formula & symmetry & system & theory & remark & result & experiment \\
\hline
GaB2NSb2 & P3m1 & - & GGA-PBEsol & - & average DOS within approximately ±0.2 eV of the Fermi level 0.087 states/eV per atom; VRH shear modulus G 67.85 GPa; E$_{Hill}$ 167.0 GPa; elastic stiffness c11 204.0 GPa; elastic stiffness c12 61.71 GPa; elastic stiffness c13 38.48 GPa & - \\
CaAl$_2$Te$_4$ & I422 & +3% (110) biaxial strain & GGA-PBEsol & - & m$_h$* (harmonic average over directions) 0.490 m₀; strain energy 11.27 meV per atom; half-trace of the in-plane stress tensor (compression negative) 1.965 GPa & - \\
Ge$_3$Si$_6$C & Imm2 & - & PET-OMAD-S (machine-learned potential) & - & lowest ω$_{opt}$(Γ) (< 0 if imaginary) 75.17 cm^-1 & - \\
MnAl6Pb2 & P-62m & - & GGA-PBEsol & - & magnetic moment 0.1 μB per atom & - \\
Nb$_2$RuAg$_3$ & P6$_3$/mmc & - & GGA-PBEsol & - & elastic stiffness c33 242.5 GPa; elastic stiffness c44 40.58 GPa; Hill-averaged Poisson ratio 0.374; polycrystalline longitudinal sound velocity 4.840 km s⁻¹; shear sound speed (polycrystalline) 2.168 km s⁻¹; θ$_D$ from elastic constants 284.5 K & - \\
Mg$_3$Hg$_4$Se$_7$ & R3m & - & HSE & - & formation energy per atom -0.8 eV/atom & - \\
FrLiHgSe2 & I-4m2 & - & WC & - & m$_e$* 0.11 m₀ & - \\
WPd$_2$Ag & P4/mmm & P = 16 GPa & r²SCAN & - & volume per atom 15 Å³/atom & - \\
PbZn$_4$S$_3$Se$_2$ & I4mm & - & PET-OMAD-S (machine-learned potential) & - & volume per atom 20 Å³/atom & - \\
cubic NO$_2$ & - & - & HSE06+D3(BJ) & - & volume per atom 13 Å³/atom & volume = 12.94 Å³/atom (100 K, diffraction) \\
α-As & - & [1$\bar{1}$00] axis strained uniaxially by +2% & rVV10 & without LO-TO splitting & highest phonon wavenumber at q = 0 (without LO–TO splitting) 240 cm^-1 & unstrained As (A7, R-3m): highest zone-centre phonon = 257 cm⁻¹ (A1g mode, approximate, Raman spectroscopy) \\
SrGa$_2$P$_2$ & P6$_3$/mmc & - & SCAN0 & - & calculated energy band gap 1.4 eV & - \\
AgCNTe & Pnnm & - & LDA & doubtful: it includes the strain energy of another functional's geometry & formation energy per atom 0.5 eV/atom & - \\
NaCdAsO$_4$ & I$\bar{4}$ & - & GGA-PBEsol & - & θ$_D$ from elastic constants 251.3 K & - \\
Li$_3$AcSb$_2$ & P$\bar{3}$m1 & - & r²SCAN & - & m$_e$* 0.28 m₀ & - \\
Ag$_2$O & R$\bar{3}$m & +2.4% (0001) biaxial strain & GGA-PBEsol & - & average DOS within approximately ±0.2 eV of the Fermi level 0.669 states/eV per atom; strain energy 3.854 meV per atom; half-trace of the in-plane stress tensor (compression negative) 1.995 GPa & - \\
TaPtSi & Pnma & - & r2SCAN+rVV10 & - & average DOS within approximately ±0.4 eV of the Fermi level 0.482 states/eV per atom & - \\
Co$_4$P$_4$Se$_3$S & R3 & +3% (11$\bar{2}$0) biaxial strain, out-of-plane dimension fixed & HSE & - & calculated E$_g$ (direct) 1.972 eV; strain energy 27.42 meV per atom; half-trace of the in-plane stress tensor (compression negative) 9.589 GPa & - \\
CaIn$_2$ & P6$_3$/mmc & +4.5% (11$\bar{2}$0) biaxial strain & PET-OMat-S (machine-learned potential) & - & volume per atom 30 Å³/atom & - \\
CaPdO$_3$ & P6$_3$/mmc & P = 12 GPa & r²SCAN & - & m$_e$* 0.81 m₀ & - \\
UNi4Al & F-43m & - & r2SCAN+rVV10 & - & volume per atom 13 Å³/atom & - \\
ScIr$_2$Al & Fm$\bar{3}$m & - & GGA-PBEsol & - & volume per atom 15 Å³/atom & - \\
Co$_4$AgSn$_5$ & P4/mmm & - & r²SCAN & doubtful & lowest ω$_{opt}$(Γ) (< 0 if imaginary) -42.48 cm^-1 & - \\
AgAlHBr$_3$ & P1 & - & r²SCAN & - & volume per atom 29 Å³/atom & - \\